First-principles data

Within PET-MAD, by classical dynamics, half-Heusler AgMgSb (temperature: 800) is found to have a mean linear thermal expansion coefficient from 300 to 800 K by molecular dynamics with a universal interatomic potential of 25.3 10⁻⁶/K. Within r2SCAN+rVV10, the (001) surface of barium cadmium arsenide (Ba2CdAs2) (Cmc21) (remark: may be polar) is found to have an E_surf of 0.74 J/m^2. Within r²SCAN, Ca5Al2Bi6 (Pbam) is found to have a formation energy of -0.76 eV/atom. Within r²SCAN, C40 CrSi2 (P6222) is found to have a mean atomic volume of 11.6 Å^3/atom. As measured, it has a volume of 12.02 Å³/atom (diffraction). zinc nickel oxide (ZnNi9O10) (P-1) was studied in r2SCAN+DMFT at 600 K, paramagnetic, where its largest instantaneous local magnetic moment along one axis from DMFT equals 1.91 μ_B, its max. long-lived local moment mz (DMFT, PM phase) equals 1.90 μ_B and its PM-phase electronic gap within DMFT equals 4.59 eV. Within r²SCAN, Ni3Ir2 intermetallic (R-3m) is found to have a shear modulus μ of 138 GPa and a Young's modulus of elasticity of 352 GPa. thorium lead carbide (Th3PbC2) (P63/mmc) was studied in derived from the RPA on the volume (on r2SCAN's orbitals), where its RPA partial density of Th equals 8.25 g/cm^3. Within HSE06, Ca2OI2 (Ibam) is found to have a calculated lowest direct bandgap of 4.53 eV. Within r²SCAN, zirconium zinc oxide (Zr6ZnO) (P-1) is found to have a bulk modulus B0 of 112 GPa. La5O2NS4 (C2/m) was studied in HSE06, where its mean atomic volume equals 22.0 Å^3/atom. Hg2SnSiAs4 (I-4) was studied in r2SCAN+rVV10, where its bulk modulus B0 equals 64 GPa. Within r²SCAN, the (213) surface of CoZn3 intermetallic (I4/mmm) is found to have a workfunction of 4.38 eV. Within the RPA on formation and cohesion (on r2SCAN's orbitals), Y5ScN6 (C2/m) is found to have a RPA-calculated E_form of -1.92 eV/atom and a RPA cohesive energy of 6.42 eV/atom. V2NH (R-3m) was studied in r²SCAN, where its net magnetic moment μ equals 0.00 μB per atom. In2Se2S (R3m) was studied in r²SCAN, where its mean atomic volume equals 27.3 Å^3/atom. The (11-20) surface of LiGeCl3 (R3c) was studied in r2SCAN+rVV10, where its E_surf equals 0.21 J/m^2. iron boride (Fe3B2) (P4/mbm) was studied in r2SCAN+DMFT at 600 K with a fixed double counting, paramagnetic, where its energy gap from paramagnetic DMFT equals 0.0 eV, its largest instantaneous local magnetic moment along one axis from DMFT equals 2.05 μ_B and its max. long-lived local moment mz (DMFT, PM phase) equals 1.14 μ_B. orthorhombic CoMnSi was studied in r²SCAN, where its volume increase of the magnetic state relative to the nonmagnetic state equals 10.94 % and its magnetic deformation parameter (ΣM) equals 2.42 %. LiMgAlH6 (R3) was studied in r²SCAN, where its first-step weight loss due to H2 release equals 3.14 %. Within r²SCAN, PdSn4 intermetallic (Ccce) is found to have a net magnetic moment μ of 0.00 μB per atom. Within r²SCAN, tantalum iron boride (TaFeB) (P-62m) is found to have a shear modulus μ of 186 GPa and a Young's modulus of elasticity of 452 GPa. Within r²SCAN, the (104) surface of LaTi2Rh2 (I4/mmm) is found to have an E_surf of 1.56 J/m^2. MgFeTi4O10 (Amm2) was studied in r2SCAN+U, where its net magnetic moment μ equals 0.00 μB per atom. Ti6Si2B (P-62m) was studied in derived from r2SCAN and from the RPA on formation and cohesion (on r2SCAN's orbitals), where its negative of the RPA formation enthalpy per unit volume equals 7.11 kJ/cm³. alpha-B was studied in HSE06, where its calculated lowest direct bandgap equals 2.47 eV. Experimentally, B (amorphous) has a smallest direct gap of 2.08 eV (298 K, onset of direct absorption, tentative assignment, 0.37 um film, optical absorption). Within r2SCAN+U, K2MnO3 (Cmcm) is found to have a shear modulus μ of 26 GPa and a Young's modulus of elasticity of 67 GPa. the (01-1) PtSi3P2 surface (P1) was studied in r²SCAN (remark: may be polar), where its E_surf equals 1.41 J/m^2. Within AFQMC on cohesion (with the RPA's size correction), ordered Na0.75Li0.25S (P-6m2) is found to have a cohesive energy from auxiliary-field quantum Monte Carlo of 3.14 eV/atom and a proportion of the cohesion energy arising from correlation effects of 38 %. Within r²SCAN, Sc2Al intermetallic (P63/mmc) is found to have a mean atomic volume of 21.3 Å^3/atom. AcIr2 (Fd-3m) was studied in r²SCAN, where its mean atomic volume equals 20.1 Å^3/atom. NaI3O8 (P-4) was studied in r²SCAN, where its calculated bandgap equals 3.74 eV. Within r²SCAN, the (001) surface of platinum silver silicide (Pt5AgSi) (P4/mmm) is found to have an E_surf of 1.59 J/m^2.